Computed values

| Crystal | Symmetry | System | Theory | net spin moment [Bohr magnetons per atom] | observed |
|---|---|---|---|---|---|
| FeAlO₃ | R32, no. 155 | - | r2SCAN | 0.0 | FeAlO3 (orthorhombic, Pna21): saturation moment per atom 0.08 μB (powder, approximate, spontaneous magnetization per Fe) |
| Sr₃Ru₂CoO₉ | P1̄, no. 2 | - | PBE+U | 0.3 | - |
| Fe₃NiB₂ | Cmcm, no. 63 | +2% biaxial strain in the (001) plane | PBEsol | 0.9 | - |
| TiF3 | - | sheet | PBEsol | 0.2 | - |
| Y₂Co₁₂As₇ | P6̄, no. 174 | - | PBE | 0.3 | Y2Co12As7 (P63/m): saturation moment per atom 0.18 μB (powder, 1.8 K, SQUID magnetometry at 7 T) |
| half-Heusler DyPtBi | - | +3.6% biaxial strain in the (001) plane, other dimensions held | PBEsol | 1.6 | - |
| GdIn | Pm3̄m, no. 221 | - | PBEsol | 3.6 | - |
| NiCu | Pmmn | - | LAK | 0.3 | - |